Computed values

## Cs2PoI6 (space group Fm-3m), (111) surface, 13.5 Å film
r²SCAN+rVV10 results
ionization energy: 6.02 eV

## BaRuSbO6 (space group P312), neutral Ba interstitial, 27-atom cell, from the pure elements
SevenNet-l3i5 (machine-learned potential) results
formation energy: -2.70 eV

## orthorhombic Cu₂SnS₃ (space group Fdd2), (010) facet, 5.7 Å thick film
DFT-PBEsol results
surface energy: 0.49 J/m2

## tetragonal VB (space group I4₁/amd), (110) facet, 6.3 Å thick film
DFT-r2SCAN results
surface energy: 3.52 J/m2

## tetragonal NiAgAl₂ (space group P4/mmm), (110) facet, 12.3 Å thick film
DFT-r2SCAN results
work function: 4.59 eV

## triclinic RuP₃ (space group P1̄), (001) facet, 3.6 Å thick film
PET-MAD-S 1.6+D3(BJ) (machine-learned potential) results
surface energy: 1.62 J/m2

## cubic Y₂NiZn (space group Fm3̄m), Cu_Ni center, sublattice concentration 1/8
DFT-r2SCAN results
density of states within about 0.4 eV of the Fermi level: 0.647 states/eV per atom

## trigonal Ta₃W₃C₂N₄ (space group P3m1)
DFT-r2SCAN results
density of states within about 0.4 eV of the Fermi level: 0.170 states/eV per atom

## orthorhombic Y₂ScN₃ (space group Immm)
DFT-r2SCAN results
formation energy: -1.99 eV/atom

## Ta3GeN (space group Cmcm), Bi substituting for Ge, 1 in 6
DFT-HSE06 results
density of states within about 0.4 eV of the Fermi level: 0.325 states/eV per atom

## tetragonal LaRuNiGa₂ (space group P4/nmm)
DFT-r2SCAN results
calculated band gap: 0.00 eV

## Mo2GaC (space group R3m), (11-20) surface, 4.5 Å film
DFT-PBEsol results
surface energy: 2.57 J/m2

## Cs4AsP5 (space group Cm)
vdW-DF3-opt1 results
hole mass (harmonic mean over directions): 0.673 m_e

## monoclinic Cd₂SnSe₃S (space group Cm)
DFT-PBEsol results
hole mass (harmonic mean over directions): 0.310 m_e
energy of mixing from Cd2SnSe4 and Cd2SnS4 in the I-42m structure: 1.422 meV/atom

## monoclinic Ti₃Rh₆FeCo₂ (space group C2/m)
DFT-PBEsol results
remark: not the ground state
mean distance from Co to its 12 nearest neighbours: 2.635 Å
mean distance from Fe to its 12 nearest neighbours: 2.650 Å

## tetragonal NbIr (space group P4/mmm), Hf_Nb center, sublattice concentration 1/16
PET-OMat-S (machine-learned potential) results
substitution energy: -0.66 eV

## cubic Ba₂ScZrO₆ (space group Fm3̄m), S_O center, sublattice concentration 1/18
TM results
remark: doubtful: it includes the strain energy of another functional's geometry
substitution energy: 3.07 eV

## rhombohedral TiNi₃Si₈ (space group R3̄m), Ge_Si center (site 1 of 4), 12.5% Ge substitution
DFT-r2SCAN results
density of states within about 0.4 eV of the Fermi level: 0.374 states/eV per atom

## CSi7 (space group C2/m), (100) surface, 11.2 Å film
DFT-r2SCAN results
surface energy: -0.31 J/m2

## weberite Sr₂Sb₂O₇, N_O center (site 2 of 3), sublattice concentration 1/28
WC results
net spin moment of the cell: 1 μB
largest spin moment on one atom: 0.722 μB

## monoclinic LaYTa₂O₈ (space group C2)
DFT-r2SCAN results
mean distance from Y to its 8 nearest neighbours: 2.396 Å
mean distance from La to its 8 nearest neighbours: 2.478 Å

## orthorhombic BaAu₂GeS₂Se₂ (space group P2₁2₁2)
DFT-r2SCAN results
lattice constant a: 7.997 Å
lattice constant b: 8.241 Å
lattice constant c: 6.528 Å
density: 6.376 g/cm³
mean distance to the nearest neighbour: 2.431 Å
mean distance from Ge to its 4 nearest neighbours: 2.317 Å

## cubic LiCaCoH₆ (space group F4̄3m)
TASK results
mean electron effective mass: 0.69 m_e

## triclinic H₃CdSI₃ (space group P1), two-dimensional crystal, 4 layers thick
r²SCAN+D3(BJ) results
remark: doubtful
electron affinity: 3.07 eV

## Mo2Ga2C (space group P63/mmc)
DFT-r2SCAN results
lattice constant a: 3.043 Å
lattice constant c: 17.99 Å
measured: a = 3.033, c = 18.081 Å

## hexagonal Y₈Ni (space group P6̄2m), Niᵢ× center, Ni-rich limit, 27-atom supercell
DFT-r2SCAN results
formation energy: -0.56 eV

## tetragonal CaRhSiN (space group P4/nmm), N_Si× center, 32-atom host supercell
DFT-HSE06 results
density of states within about 0.4 eV of the Fermi level: 0.116 states/eV per atom

## tetragonal VAu₃ (space group P4/nmm), (100) facet, 6.2 Å thick film
DFT-PBEsol results
surface energy: 1.39 J/m2

## tetragonal AgInS₂, Ir_In center, sublattice concentration 1/8
DFT-r2SCAN results
remark: doubtful: the moment doesn't fit the electron count, so bands are partly filled on this k-mesh
calculated widest gap near the Fermi level: 0.213 eV
calculated gap between filled and empty levels: 0.000 eV
measured: undoped AgInS2 (tetragonal chalcopyrite, I-42d): band gap = 1.87 eV

## triclinic TaNb₃Mo (space group P1̄), (010) facet, 10.3 Å thick film
optPBE-vdW results
density of states within about 0.2 eV of the Fermi level: 1.084 states/eV per atom

## tetragonal Cu₃SiTe₄ (space group I4̄2m), V_Cu× center (site 2 of 2), 32-atom cell, μi = μi(pure element)
PET-OMAD-S (machine-learned potential) results
formation energy: 0.41 eV

## Ta3NbIr5 (space group Imm2)
DFT (LDA) results
remark: doubtful: it includes the strain energy of another functional's geometry
energy of mixing from Ta4Ir5 and Nb4Ir5 in the I4/mmm structure: 0.538 meV/atom